Crystal & Space group & Case & Theory & Remark & Result & experiment \\
\hline
Mn3Co4Ga & I4/mmm & - & r²SCAN & - & energy of formation -0.16 eV per atom & - \\
Ca3Hf2Ge & P4/nmm & - & r²SCAN & - & energy of formation -0.09 eV per atom & - \\
BaP2 & P2_1/m & - & r²SCAN & - & energy of formation -0.92 eV per atom & - \\
Cs3TlSc2Te6 (190) surface & C2/c & - & r²SCAN & - & surface energy 0.12 J/m² & - \\
Ag2NiCl6 & C2/m & - & r2SCAN+U & - & shear modulus 7 GPa; Young's modulus 18 GPa & - \\
YMn2Fe3 & P6mm & - & r²SCAN & - & shear modulus 47 GPa; Young's modulus 118 GPa & - \\
NaNi3O6 & C2/m & - & r2SCAN+U+rVV10 & - & energy above competing phases 31 meV/atom & - \\
ZrReSi & P-62m & (20-21) surface & r²SCAN & - & surface energy 2.74 J/m² & - \\
Y2Sc3Ni3 & P21/c & - & r²SCAN & the magnetic order is undecided & net moment 0.07 μB per atom & - \\
ordered Ge0.5Si0.5O2 & I-4 & - & AFQMC on cohesion (against r2SCAN) & - & correction by AFQMC to the cohesive energy 0.05 eV per atom & - \\
orthorhombic lanthanum ferrite & Pnma & - & r2SCAN+U & - & volume 12.2 Å³ per atom & volume 12.14 Å³/atom (275 K, diffraction) \\
BaCdAlF7 & P21/c & - & r²SCAN & - & energy of formation -3.60 eV per atom & - \\
Ti2MoAs5 & P-6m2 & - & r2SCAN+rVV10 & the magnetic order is undecided & net moment 0.00 μB per atom & - \\
V5Pd4Au6 & C2/m & double counting: fixed, bands: r2scan, kelvin: 600 & r2SCAN+DMFT at 600 K with a fixed double counting, paramagnetic & - & paramagnet's gap by DMFT 0.0 eV; paramagnet's largest lasting local moment along one axis by DMFT 1.17 μB; largest instantaneous local moment along one axis by DMFT 2.28 μB & - \\
Hf2VAu & R-3m & - & r²SCAN & the magnetic order is undecided & largest atomic moment 1.90 μB; magnetisation 0.12 T; size of the spin polarisation at Fermi level 8 % & - \\
SrLa2MnO6 & P2_1/c & - & r2SCAN+U & - & energy of formation -3.12 eV per atom & - \\
Sc2VTe5 & R-3m & - & r2SCAN+rVV10 & - & energy of formation -0.97 eV per atom & - \\
Th11Os8Ta2B2O20 & P4/mmm & - & r²SCAN & - & shear modulus 102 GPa; Young's modulus 264 GPa & - \\
In4Bi3Sb & P-43m & - & r2SCAN+rVV10 & - & volume 37.0 Å³ per atom & - \\
Rb2PtHg & P-3m1 & - & r²SCAN & - & volume 37.6 Å³ per atom & - \\
Cs6MgGe6Si2 & Pa-3 & - & HSE & - & energy of formation -0.19 eV per atom & - \\
Ti2NbAl2 & C2/m & - & r²SCAN & - & volume 16.5 Å³ per atom & - \\
BaMg2Sb2 (01-11) surface & P-3m1 & - & r²SCAN & - & ionization potential 3.90 eV & - \\
Li7MgMn6S7Br7 & P3 & - & r2SCAN+U+rVV10 & - & volume 23.2 Å³ per atom & - \\
ScGa5As & P2_1/c & - & r²SCAN & - & volume 19.7 Å³ per atom & - \\
WNi3P4 & P21/c & - & r2SCAN+rVV10 & - & calculated band gap 0.00 eV & - \\
Be4SnS4 & Imm2 & - & r2SCAN+rVV10 & - & volume 16.1 Å³ per atom & - \\
LiCo2Al & I4/mmm & - & r²SCAN & - & energy of formation -0.07 eV per atom & - \\
MnNi2Al3 & P-3m1 & - & r²SCAN & - & net moment 0.00 μB per atom & - \\
BaCo2NbN3 & P4/nmm & - & r²SCAN & the magnetic order is undecided & net moment 0.41 μB per atom & - \\
YAl3Se6 & P-1 & - & r2SCAN+rVV10 & - & volume 25.2 Å³ per atom & - \\
CoFeO3 & R3c & - & r2SCANh & - & volume 9.2 Å³ per atom & - \\